Pt1 Si1 in Pm-3m, #221 / PET-MAD-S 1.6 (machine-learned potential) / volume 14.3 Å³/atom; vs measured: Pt1 Si1 (Pnma): volume = 14.95 Å³/atom (diffraction)
PdSe2 in P-3m1, on the lattice of PdTe2 / vdW-DF2 / density of states within about 0.2 eV of the Fermi level 0.621 states/eV per atom / mean Fermi velocity 2.811 10⁵ m/s
Al1 In3 S2 Se4 in P1, #1 / DFT-LDA / computed band gap 0.91 eV
F4 P1 Tl1 in C2, #5 / SCAN / computed band gap 4.33 eV
1T-HfSe$_{2}$ in P-3m1, #164, +1.5% (0001) biaxial strain, out-of-plane dimension fixed / r2SCAN+rVV10 / computed smallest direct gap 1.722 eV; vs measured: unstrained HfSe2 (1T, P-3m1): smallest direct gap = 2.02 eV (reflectivity)
Ge1 Pd1 Zr1 in P6$_{3}$mc, #186 / HSE06 hybrid DFT (remark: doubtful: it includes the strain energy of another functional's geometry) / formation energy -0.99 eV/atom
Co1 Ge1 Nb1 in P6$_{3}$mc, #186 / SOGGA11 / volume 15.2 Å³/atom
C40 TiSi2 in P6222 / optB88-vdW / density of states within about 0.2 eV of the Fermi level 0.437 states/eV per atom
Ag1 Br1 Cs2 in R3m, #160 / DFT (PBEsol) / bulk modulus 9 GPa
SnTi2Te6 in P-31m / r2SCAN+D3(BJ) / density 6.205 g/cm³ / mean distance to the nearest neighbour 2.798 Å / lattice constant a 6.850 Å / lattice constant c 6.453 Å / mean distance from the Sn site to its 6 nearest neighbours 2.969 Å
HfNCl in R-3m / HISS+SOC / computed band gap 3.83 eV; vs measured: band gap = 3.5 eV (β, indirect, approximate)
N2 O1 Ti2 in C2/m, #12, keeping the Hf$_{2}$N$_{2}$O lattice / BEEF-vdW / computed band gap 1.40 eV